Computed values

GGA-PBEsol run on orthorhombic MgSiN2 (space group Pna21), +3% biaxial strain in the (010) plane finished: cell length a = 5.435 Å, cell length b = 6.320 Å, c lattice constant = 5.144 Å, density = 3.023 g/cm^3, average nearest-neighbor distance ⟨dNN⟩ = 1.840 Å, minimum first-shell distance around Mg = 2.085 Å [measured: MgSiN2 (Pna21): a = 5.282, b = 6.459, c = 4.986 Å (293 K, powder XRD, on the paper's own axes); unstrained MgSiN2 (Pna21): density 3.12 g/cm³ (X-ray density, X-ray powder diffraction)]
optB88-vdW run on monoclinic HfSnS2Te2 (space group Pm, No. 6) finished: mean atomic volume = 29.1 Å3/atom
rSCAN run on cadmium(II) oxide, isolated sheet, both in-plane lattice constants changed by +1.2% finished: conduction band minimum below the vacuum level = 4.13 eV
GGA-PBEsol run on hexagonal copper scandium oxide (space group P-6m2, No. 187) finished: density = 4.845 g/cm^3, average nearest-neighbor distance ⟨dNN⟩ = 2.092 Å, cell length a = 3.623 Å, c lattice constant = 4.236 Å, average of the 4 shortest interatomic distances from the Sc site = 2.098 Å
r2SCAN+rVV10 run on tetragonal cadmium tin oxide (CdSnO2) (space group P4mm, No. 99), P = 4.5 GPa finished: mean atomic volume = 15.1 Å3/atom
SCAN run on Co2FeAl (space group Fm-3m) (remark: doubtful: it includes the strain energy of another functional's geometry) finished: energy per atom referenced to the Cmcm structure = -24.91 meV/atom
WC run on orthorhombic titanium tantalum silicide (TiTaSi2) (space group Pmmm, No. 47) finished: density of electronic states g(E) within roughly 0.2 eV on either side of the Fermi level = 0.526 states/eV per atom, avg. Fermi velocity vF = 5.382 10⁵ m/s
GGA-PBEsol run on trigonal iridium cobalt nickel silicide (IrCoNiSi6) (space group P3m1, No. 156) finished: formation enthalpy = -0.53 eV atom⁻¹